First-principles data

According to PBE+D3(BJ), a 2D form of InSbTe3 in R3m (1L nanosheet) has a calculated smallest direct gap of 1.005 eV.
According to PBEsol, Fe substituting for Zn in Zn4SeS3 in P-43m (1 in 16) has a largest spin moment on one atom of 3.186 μB.
At the LDA level, tetragonal YC2 in I4/mmm shows a density of states within about 0.2 eV of the Fermi level of 0.258 states/eV per atom and a mean Fermi velocity of 9.374 10⁵ m/s.
According to PBEsol, SnC in P3m1 has a lattice constant a of 3.557 Å and a lattice constant c of 14.54 Å.
At the PBE0@PBE level, a neutral silicon-on-carbon antisite defect (site 1 of 3) in C3Si3N8 in Pm (42-site supercell) shows a calculated widest gap near the Fermi level of 4.660 eV and a calculated gap between filled and empty levels of 4.660 eV.
At the PBE level, a boron atom occupying a silicon lattice site (site 2 of 2) in coesite (SiO2) (on 1 of 8 sublattice sites) shows a net spin moment of the cell of 1 μB and a largest spin moment on one atom of 0.208 μB.
According to RPBE+D3(BJ), a 2D form of InS in P6_3/mmc (thickness of 2 layers) has a calculated smallest direct gap of 1.482 eV. Experiment gives bulk InS (orthorhombic, Pnnm) a smallest direct gap of 2.58 eV (single crystal, 10 K, optical absorption).
According to r2SCAN, the (001) surface of Co2GeSi in P21 (17.9 Å film) has a work function of 4.58 eV.
At the PBEsol level, TaNbAsP(010) in Imm2 (t_film = 8.5 Å) shows a density of states within about 0.2 eV of the Fermi level of 0.707 states/eV per atom.
According to LDA, a sheet of YZrCl2 in R3m (2 layers) has a cleavage energy of 0.20 J/m2.
At the PBE level, a neutral Zn vacancy in Mg4ZnO5 in R-3m (40-atom cell, from the pure elements) shows a formation energy of 5.17 eV.
According to PBE, RuSbAs in Pmn21 (under -1% of biaxial strain in the (010) plane (on the ordered crystal's own axes)) has a lattice constant a of 3.092 Å, a lattice constant b of 6.528 Å and a lattice constant c of 5.693 Å.
At the PBEsol level, Na4SnS4(001) in P-42_1c (t_film = 10.4 Å) shows an ionization energy of 5.91 eV.
At the LDA level, a 2D form of CdSnS3 in R3m (1L nanosheet) (remark: doubtful: it includes the strain energy of another functional's geometry) shows a formation energy of -0.35 eV/atom.
At the PBEsol level, ScInN2 in P2/m shows a hole mass (harmonic mean over directions) of 0.597 m_e.
At the mBJ level, CSi11 in C2 shows a hole mass (harmonic mean over directions) of 0.288 m_e.